Computed values

When Al₃N₄Sc (P3m1) (-1% isotropic strain within the (0001) plane) is calculated with DD-RSH-CAM, the calculated Eg^dir is 4.991 eV. We ran r2SCAN0 on spinel MgSc₂Se₄ and found that its calculated Eg^dir is 3.029 eV. In the lab, it shows a band gap of 2.3 eV (powder, optical absorption). When CdSe₂Sn₂Te (P3m1) (+1.5% isotropic strain within the (0001) plane) is calculated with HISS+SOC, the calculated Eg^dir is 0.504 eV, the strain-induced change in total energy is 3.249 meV per atom and the average in-plane normal stress (+ tensile, − compressive) is 1.217 GPa. We ran HISS on HfZrS2Te2 (Cm) and found that its calculated Eg^dir is 0.949 eV. We ran HSE06 hybrid DFT on Ba₂PtSe (P4/mmm) and found that its calculated Eg^dir is 1.682 eV. When MgSe₅Te₂Zn₆ (R3m) is calculated with r2SCANh+SOC, the calculated Eg^dir is 1.039 eV. When Si₂Sn (Imm2) is calculated with GLLB-SC, the calculated Eg^dir is 1.020 eV. When HfSe₁₀Zr₄ (P-3m1) is calculated with PBE0-1/3, the calculated Eg^dir is 2.937 eV. When CdMgSSe (P3m1) (at 3 GPa) is calculated with HSE06 hybrid DFT, the calculated Eg^dir is 2.330 eV. When Al₄C₂SSe (I-4) (+5.4% shear, axes [100] and [001]) is calculated with evGW0@r2SCAN, the calculated Eg^dir is 2.398 eV. We ran HSE06 hybrid DFT on CsNaAg2Se2 (P-3m1) and found that its calculated Eg^dir is 1.072 eV. When InAlBP3 (Cm) is calculated with GW (G0W0 from PBEsol), the calculated Eg^dir is 1.406 eV. We ran DD-RSH-CAM+SOC on BiClS₂Zn (C2/m) and found that its calculated Eg^dir is 2.913 eV. We ran r2SCANh on α-BiO₅PbV and found that its calculated Eg^dir is 3.889 eV. We ran TASK on WN2 (P-6m2) and found that its calculated Eg^dir is 1.609 eV. When TlMgGaI2Br4 (C2) is calculated with HSE06 hybrid DFT, the calculated Eg^dir is 2.796 eV. When Br₆KNaPb₂ (R3) (uniaxial [1-100] strain of +1.6%) is calculated with HSE06 hybrid DFT, the calculated Eg^dir is 3.549 eV. When Sr4SSe3 (R-3m) is calculated with GW (G0W0 from r2SCAN), the calculated Eg^dir is 4.373 eV. We ran r2SCAN meta-GGA on Br₂H₄MgO₂ (C2/m) (cell parameters taken from MgH₄O₂I₂) and found that its calculated Eg^dir is 4.708 eV. We ran r2SCAN meta-GGA on Ca₂SeTe (P4/mmm) and found that its calculated Eg^dir is 2.158 eV. We ran DD-r2SCANH+SOC on LiO₄TlZn₃ (Cm) (cell parameters taken from TlLiCd₃O₄) (remark: doubtful: a control may not isolate what it is meant to, or may not be quite as described) and found that its calculated Eg^dir is 3.734 eV. We ran rSCAN on alpha-C₃Mg₂ and found that its calculated Eg^dir is 2.981 eV. When wurtzite-derived Mg₂N₃P (-1% isotropic strain within the (100) plane) is calculated with HSE06 hybrid DFT, the calculated Eg^dir is 5.855 eV. We ran HSE06 hybrid DFT on N₂O₃Zr₃ (Cmcm) and found that its calculated Eg^dir is 4.207 eV.